First-principles data

Experiment gives unstrained RuB2 (Pmmn) a volume of 8.97 Å³/atom (diffraction). At the PBEsol level, RuB2 in Pmmn (+1% biaxial strain in the (010) plane) shows an atomic volume of 9.0 Å3/atom.